HfSn3O6 (P4/mmm, No. 123), at 4 GPa by revTPSS → volume per atom 13.4 Å³ per atom
HfPbSi2O8 (I-4m2, No. 119) by MACE-MPA-0 (machine-learned potential) → volume per atom 11.6 Å³ per atom
BiAlO3 (R3m, No. 160) by revPBE → volume per atom 11.9 Å³ per atom
Rb2CdHfSe4 (P-6m2), +0.75% biaxial strain in the (0001) plane by PBE → volume per atom 36.3 Å³ per atom
pyrophanite (manganese(II) titanate) (R-3, No. 148), +1% uniaxial strain along [0001] by rigid-ion Morse (force field) → volume per atom 11.3 Å³ per atom [expt.: unstrained MnTiO3 (R-3): volume = 10.89 Å³/atom (diffraction)]
SiGe3 (P3m1, No. 156), +1.5% biaxial strain in the (0001) plane by PBE → volume per atom 23.5 Å³ per atom
δ-Pd2Al3 (P-3m1, No. 164) by PBEsol → volume per atom 15.8 Å³ per atom
cubic perovskite lead titanium oxide by PBEsol → volume per atom 12.1 Å³ per atom [expt.: PbTiO3 (P4mm): volume = 12.62 Å³/atom (298 K, diffraction)]
Pt4Ni2Ge2Si (Amm2, No. 38), -1% biaxial strain in the (001) plane by PBEsol → volume per atom 13.8 Å³ per atom
Hg3S2Se (C2, No. 5), +1% biaxial strain in the (001) plane by PET-OMAD-S+D3(BJ) (machine-learned potential) → volume per atom 22.5 Å³ per atom
Ta4NbC5 (I4/mmm, No. 139), at 4 GPa by PBE → volume per atom 11.1 Å³ per atom
Ge2HfTiO6 (Amm2, No. 38) by LDA+U → volume per atom 12.6 Å³ per atom
rubidium hexafluoroarsenate(V) (RbAsF6) (R-3, No. 148), at 12 GPa by PBE+D3(BJ) → volume per atom 12.4 Å³ per atom
Ag6STeI2 (C2), -2.25% uniaxial strain along [001] by PET-OMAD-S (machine-learned potential) → volume per atom 24.8 Å³ per atom
Ni2Cu3Al3 (C2/m) by EAM (force field) (remark: doubtful: it relaxed to a cell whose proportions differ from the given one's by over 8%) → volume per atom 13.4 Å³ per atom
ZrMoN2 (P-6m2, No. 187), at 7.5 GPa by PET-OMat-S (machine-learned potential) → volume per atom 10.7 Å³ per atom
AgIn (P-6m2, No. 187) by LDA → volume per atom 19.4 Å³ per atom
AgNi3F7 (Imma, No. 74) by PBE+U → volume per atom 12.4 Å³ per atom
CuMnCl4 (Cmmm, No. 65) by AM05 (remark: doubtful: it relaxed to a cell whose proportions differ from the given one's by over 8%) → volume per atom 22.9 Å³ per atom
L12 Pt3Sn (Pm-3m), at 7.5 GPa by PBE → volume per atom 16.3 Å³ per atom [expt.: Pt3Sn (Pm-3m) at ambient pressure: volume = 16.00 Å³/atom (diffraction)]
WMoS3Te (P3m1, No. 156) by LDA → volume per atom 18.6 Å³ per atom
CaZn5 (P6/mmm) by PBE → volume per atom 17.9 Å³ per atom
KLaTi2O6 (Pmm2, No. 25) by r2SCAN → volume per atom 11.9 Å³ per atom
antifluorite dimagnesium germanide by SevenNet-0 (machine-learned potential) → volume per atom 22.0 Å³ per atom